Computed values

As1 Br2 Cl4 Na1 Rb2 [I4/mmm, No. 139], on the lattice of Cs2NaAsBr2Cl4 by MS-B86bl => calculated smallest direct gap 3.253 eV
B1 yttrium nitride, +1.5% uniaxial strain along [001] by r2SCAN meta-GGA => calculated smallest direct gap 0.968 eV; vs experiment: unstrained YN (Fm-3m): smallest direct gap 1.45 eV (powder, optical absorption edge)
CaBi2HfO6 (calcium bismuth hafnium oxide) [R3, No. 146], -1.2% biaxial strain in the (0001) plane by MN15 => calculated smallest direct gap 6.050 eV, energy relative to the unstrained cell 3.079 meV/atom, mean in-plane stress, positive in tension -2.807 GPa
Sb4S4I3Cl [Cm] by PBEsol+D3(BJ) => calculated smallest direct gap 1.044 eV
MgSnN2 [I-42d], +2% uniaxial strain along [100], other dimensions held by GLLB-SC => calculated smallest direct gap 2.319 eV; vs experiment: unstrained MgSnN2 (alloy, Fm-3m): band gap 2.3 eV
tetragonal yttrium niobate [I41/a, No. 88], -0.75% uniaxial strain along [001] by mTASK => calculated smallest direct gap 5.296 eV; vs experiment: unstrained YNbO4 (C2/c): band gap 4.1 eV (powder, absorption edge and luminescence excitation)
ordered CdSe0.4Te0.6 [I-4m2, No. 119] by r2SCAN meta-GGA => calculated smallest direct gap 0.961 eV
ordered Mg0.6Cd0.4O [I4/mmm, No. 139], on the lattice of Mg3Zn2O5 by HSE06 hybrid DFT => calculated smallest direct gap 3.766 eV
calcium selenogallate [P-42m, No. 111] by GW (G₀W₀@r2SCAN) => calculated smallest direct gap 2.643 eV
Ba3P2O2S6 [P-3m1] by HSE03 => calculated smallest direct gap 2.897 eV
Ag1 In1 S4 Si1 [I-4, No. 82] by DD-r2SCANH => calculated smallest direct gap 3.603 eV
ordered GaP0.75As0.25 [P3m1, No. 156], +1% biaxial strain in the (11-20) plane, other dimensions held by HSE06 hybrid DFT => calculated smallest direct gap 1.774 eV
Cd2Zn3Te5 [I-4m2], +1.2% shear strain between [100] and [001] by M05 => calculated smallest direct gap 2.557 eV; vs experiment: Cd0.4Zn0.6Te (alloy, zinc blende, F-43m): optical gap 1.7 eV (film, direct; thermally evaporated, annealed at 400 C in Ar, UV-VIS-NIR spectroscopy)
CsAuS [Cmcm] by r2SCAN0 => calculated smallest direct gap 3.888 eV
Zr2TiSe6 (zirconium titanium selenide) [C2/m, No. 12] by HISS (remark: doubtful) => calculated smallest direct gap 1.129 eV
Cd4Zn3S5Te2 [R3m], +0.5% biaxial strain in the (0001) plane by HISS => calculated smallest direct gap 0.889 eV, energy relative to the unstrained cell 0.380 meV/atom, mean in-plane stress, positive in tension 0.496 GPa